platinum diselenide, atomically thin sheet by r²SCAN -> electron affinity 4.38 eV
In2GaAlO6 [Cm], -3.6% biaxial strain in the (100) plane, other dimensions held by r²SCAN -> mean distance to the nearest neighbour 1.887 Å, shortest distance from Al to its first shell of neighbours 1.724 Å, longest distance from Al to its first shell of neighbours 1.817 Å
Cr3CoS4Br4, sheet, +1.2% uniaxial strain along a shortest lattice vector by GGA-PBEsol -> largest spin moment on one atom 2.660 μB, energy relative to the unstrained cell 1.201 meV/atom, uniaxial stress, positive in tension 1.315 N/m
Sr₂RuFeO₆ [#123] by GGA-PBEsol (remark: doubtful) -> net magnetic moment 0.47 μB per atom
CsCNS [Pnma] by GGA-PBEsol -> volume 25.6 Å³ per atom [measured: volume = 26.31 Å³/atom (diffraction)]
MnFe₂Pt₄Ni₅ [#25], under biaxial strain of -2% in the (100) plane by DFT-LDA -> density of states within about 0.4 eV of the Fermi level 1.036 states/eV per atom, spin polarisation near the Fermi level -23.12 %, largest spin moment on one atom 2.990 μB, energy relative to the unstrained cell 9.463 meV/atom, mean in-plane stress, positive in tension -6.616 GPa
CuBiH₄ [#65] by rev-vdW-DF2 -> volume 11.4 Å³ per atom
LuNi₂Ga₂C [#139] by PW91 (remark: doubtful: it includes the strain energy of another functional's geometry) -> formation energy -0.19 eV per atom
B1 potassium fluoride by GGA-PBE -> calculated smallest direct gap 6.759 eV [measured: band gap = 10.7 eV (rocksalt)]
D023 zirconium trialuminide [#139], external pressure of 7.5 GPa by r²SCAN -> change in volume -5.855 %
BiVC₂ [#186] by PBE+D3(BJ) (remark: without LO-TO splitting) -> highest zone-center phonon frequency 726 cm⁻¹
MgZn₇O₈ [#6] by GGA-PBE -> shortest distance from O to its first shell of neighbours 1.981 Å, longest distance from O to its first shell of neighbours 2.012 Å
VAl [#123], at the lattice parameters of TiAl by GGA-PBE (remark: without LO-TO splitting) -> highest zone-center phonon frequency 271 cm⁻¹
Co2PF [R-3m] by PET-OMAD-S (machine-learned potential) -> volume 10.0 Å³ per atom
MnP-type iron arsenide [#62], under biaxial strain of -3% in the (001) plane by PET-OMat-S (machine-learned potential) -> energy relative to the unstrained cell 24.43 meV/atom, mean in-plane stress, positive in tension -10.03 GPa
SnGeO₄ [#164], under biaxial strain of -1% in the (0001) plane by rVV10 -> strain normal to the (0001) plane 0.816 %
In₂ScAlN₄ [#6] by PET-OMat-S (machine-learned potential) -> lowest optical phonon at the zone centre (negative if imaginary) 97.05 cm⁻¹
low quartz (silicon dioxide) by revPBE -> mean electron effective mass 0.73 electron masses [measured: SiO2 (amorphous): electron mass = 0.5 m_e (film, tunnelling effective mass, thermally grown thin oxide, Fowler-Nordheim tunnelling)]
Fe₄Co₃Ni [#229] by EAM (force field) (remark: without LO-TO splitting) -> highest zone-center phonon frequency 319 cm⁻¹
FePd3Ni3Al [P-4m2] by GGA-PBEsol -> formation energy -0.27 eV per atom
LiNbO3-type magnesium metastannate, -2% uniaxial deformation along [0001] by PBE0@PBE -> calculated band gap 4.77 eV [measured: MgSnO3 (phase not stated): optical gap = 3.38 eV (film, direct allowed, spray-deposited from 1:1 Mg:Sn solution, annealed at 500 C, Tauc plot)]
zirconium germanate [#31], under biaxial strain of -1.5% in the (100) plane by revPBE -> hole mass (harmonic mean over directions) 1.801 m_e
cubic lithium bismuthide [#225], uniaxially strained by -2.25% along [111], zero transverse strain by GGA-PBEsol -> lowest optical phonon at the zone centre (negative if imaginary) 170.1 cm⁻¹
K₄CdP₂ [#166] by DFT-LDA -> lattice constant a 5.512 Å, lattice constant c 26.48 Å, density 2.365 g/cm³, mean distance to the nearest neighbour 2.848 Å, shortest distance from P to its first shell of neighbours 2.369 Å, longest distance from P to its first shell of neighbours 2.369 Å [measured: a = 5.681 Å (single crystal, single-crystal X-ray diffraction)]
WSSe, atomically thin sheet, biaxial in-plane strain ε = +1.5% by HSE (remark: doubtful) -> ionization potential 6.18 eV
titania, atomically thin sheet by r²SCAN -> electron affinity 5.55 eV
TaSiC₂ [#156] by DFT-LDA -> volume 12.0 Å³ per atom
La4ZnAs4O [P-43m], +1.5% biaxial strain in the (001) plane by r2SCAN+rVV10 -> calculated smallest direct gap 0.210 eV
Bi₂WTe₆ [#148], external pressure of 1.5 GPa by LAK -> density of states within about 0.2 eV of the Fermi level 0.479 states/eV per atom
2H-tungsten diselenide [#194], under biaxial strain of -2.4% in the (0001) plane by GW (G0W0@PBE) -> calculated band gap 1.28 eV [measured: unstrained WSe2 (P63/mmc): band gap = 1.23 eV]
CuSnO₂ [#99], under biaxial strain of -1% in the (001) plane by optB88-vdW -> mean Fermi velocity 4.931 10⁵ m/s
ZrVTe₈ [#89], +1% uniaxial deformation along [110] by PET-OMat-S (machine-learned potential) -> volume 31.1 Å³ per atom